DFT results

Crystal	Space group	System	Functional	Remark	Calculated band gap [eV]	experimental value
orthorhombic perovskite SrHfO3	Pnma	-	LAK	-	4.90	SrHfO3 (Pnma): band gap 6.1 eV (film, spectroscopic ellipsometry)
inverse spinel MgFe2O4	Imma	-	BLYP	-	0.00	-
rock-salt KI	-	-	LAK	-	4.52	band gap 6.3 eV
KAg2PS4	I-42m	-	rev-vdW-DF2	-	0.99	optical gap 2.92 eV (at an unstated temperature, from a Tauc plot)
KF	Fm-3m	on the r2SCAN structure	PBE0	-	9.04	band gap 11.0 eV (rock-salt, approximate)
HgSO4	Pmn21	-	HSE06	-	3.21	band gap 4.13 eV (298 K, UV-Vis-NIR transmittance)
Li2In2SiS6	Cc	structure relaxed at the r²SCAN level	B3LYP	-	3.56	band gap 3.61 eV (powder)
rutile FeF2	-	-	PBE+U	-	2.91	-
Ba2YGaTe5	Cmc21	r2SCAN+rVV10 optimized structure	G₀W₀@r2SCAN, plus r2SCAN's shift by spin-orbit coupling	-	1.26	band gap 1.08 eV (powder, diffuse reflectance)
Cs2Hg3S4	Ibam	-	optB88-vdW	-	1.71	band gap 2.81 eV (direct)
orthorhombic Ca2Ge	-	-	r2SCAN	-	0.61	-
Nd3Ga3Ge2O10S3	P-62c	-	r2SCANh	4f levels left out	4.57	-
Ba3V2O8	R-3m	on the r2SCAN structure	HSE06	-	5.38	optical gap 3.57 eV (powder, diffuse reflectance edge)
TaCl5	C2/m	-	HSE06+D3	-	3.96	-
KY(TeO3)2	Pnma	-	r2SCAN+rVV10, corrected for spin-orbit coupling	-	3.25	-
rutile OsO2	-	-	r2SCAN+rVV10, corrected for spin-orbit coupling	-	0.00	-